DFT results

Formula, Space group, Functional, Remark, Result, experiment
Cs3Mn3InAsF9, C222, r2SCAN, -, largest atomic moment 4.27 μB; magnetisation 0.00 T; lead of parallel spins over the best other order -28 meV per magnetic atom, -
NiHf2O5, Cc, r²SCAN+U, -, largest atomic moment 1.67 μB; magnetisation 0.00 T; lead of parallel spins over the best other order -11.2 meV per magnetic atom, -
Nb4Fe4Ge3Si4, I4/mmm, r2SCAN, -, largest atomic moment 1.82 μB; magnetisation 0.00 T; size of the spin polarisation at Fermi level 0.00 %; lead of parallel spins over the best other order -40.2 meV per magnetic atom, -
CuMgNiCoSe4, P21/m, r²SCAN+rVV10, the magnetic order is undecided, largest atomic moment 2.20 μB; magnetisation 0.09 T; size of the spin polarisation at Fermi level 1 %; lead of parallel spins over the best other order -135 meV per magnetic atom, -
CrSe, P4/nmm, r2SCAN, -, largest atomic moment 3.41 μB; magnetisation 0.00 T; lead of parallel spins over the best other order -109 meV per magnetic atom, "CrSe (phase not stated): ordered moment = 2.9 μB (for Cr, in the basal plane, only the component perpendicular to c; non-collinear umbrella structure, total moment is larger, neutron diffraction)"
SrCoMoN3, P2_1/c, r²SCAN+rVV10, -, largest atomic moment 1.98 μB; magnetisation 0.00 T; lead of parallel spins over the best other order -164 meV per magnetic atom, -
Ba3Sr6La6Al6Re4O35, Immm, r2SCAN, -, largest atomic moment 1.09 μB; lead of parallel spins over the best other order -386 meV per magnetic atom, -
GaRuNbO6, P-1, r²SCAN+U, -, largest atomic moment 1.15 μB; magnetisation 0.00 T; lead of parallel spins over the best other order -105 meV per magnetic atom, -
Y3Ge, Cmcm, r2SCAN, -, largest atomic moment 0.25 μB; magnetisation 0.00 T; size of the spin polarisation at Fermi level 0.00 %; lead of parallel spins over the best other order -23.1 meV per magnetic atom, -
Cu2Sn2O5, P-1, r²SCAN+rVV10, the magnetic order is undecided, largest atomic moment 0.19 μB; magnetisation 0.03 T; size of the spin polarisation at Fermi level 78 %; lead of parallel spins over the best other order 0.0 meV per magnetic atom, -
ScNiPt, Pnma, r2SCAN, -, largest atomic moment 0.36 μB; magnetisation 0.09 T; size of the spin polarisation at Fermi level 45 %; lead of parallel spins over the best other order 6.5 meV per magnetic atom, -
BaFe2O4, Cmc2_1, HSE06, -, largest atomic moment 3.70 μB; magnetisation 0.00 T; lead of parallel spins over the best other order -307 meV per magnetic atom, "ordered moment = 3.74 μB (gamma, stuffed tridymite, orthorhombic Cmc2_1, for Fe, 300 K, neutron powder diffraction)"
Sr2Y2CP2, R-3m, r2SCAN, -, largest atomic moment 0.59 μB; magnetisation 0.00 T; size of the spin polarisation at Fermi level 0.00 %; lead of parallel spins over the best other order -8 meV per magnetic atom, -
Cs2CoO3, Cmcm, r2SCAN, -, largest atomic moment 2.75 μB; magnetisation 0.00 T; lead of parallel spins over the best other order -361 meV per magnetic atom, -
YFe8Al4, I4/mmm, r2SCAN, -, largest atomic moment 2.84 μB; magnetisation 1.21 T; size of the spin polarisation at Fermi level 26 %; lead of parallel spins over the best other order 84 meV per magnetic atom, -
Hg3IrO6, R-3c, r2SCAN, -, largest atomic moment 1.02 μB; magnetisation 0.00 T; lead of parallel spins over the best other order -79 meV per magnetic atom, -
MgZnFe4O8, R3m, r²SCAN+U, -, largest atomic moment 3.96 μB; magnetisation 0.78 T; lead of parallel spins over the best other order -132 meV per magnetic atom, "Mg0.5Zn0.5Fe2O4 (alloy, Fd-3m): saturation magnetisation = 0.35 T (ceramic)"
CoCO3F, P-1, r²SCAN+U+rVV10, -, largest atomic moment 2.63 μB; magnetisation 0.03 T; lead of parallel spins over the best other order -10 meV per magnetic atom, -
KSrLaTi2ReO9, P3m1, r²SCAN+U, -, largest atomic moment 1.15 μB; magnetisation 0.00 T; lead of parallel spins over the best other order -146 meV per magnetic atom, -
Cr2Sn2S5, P-3m1, r²SCAN+rVV10, the magnetic order is undecided, largest atomic moment 2.74 μB; magnetisation 0.38 T; size of the spin polarisation at Fermi level 22 %; lead of parallel spins over the best other order 3 meV per magnetic atom, -
Fe3CoB2, Cmmm, revTPSS, -, largest atomic moment 1.96 μB; magnetisation 1.54 T; size of the spin polarisation at Fermi level 14 %; lead of parallel spins over the best other order 54 meV per magnetic atom, -
NiAlO2, C2/m, r2SCAN, -, largest atomic moment 0.85 μB; magnetisation 0.00 T; lead of parallel spins over the best other order -18 meV per magnetic atom, -
KNaTc2O6, Fm-3m, r2SCAN, -, largest atomic moment 0.57 μB; magnetisation 0.00 T; size of the spin polarisation at Fermi level 0.00 %; lead of parallel spins over the best other order -28 meV per magnetic atom, -
ScMn3P3, Cm, r²SCAN+rVV10, -, largest atomic moment 3.82 μB; magnetisation 0.20 T; size of the spin polarisation at Fermi level 3 %; lead of parallel spins over the best other order -100 meV per magnetic atom, -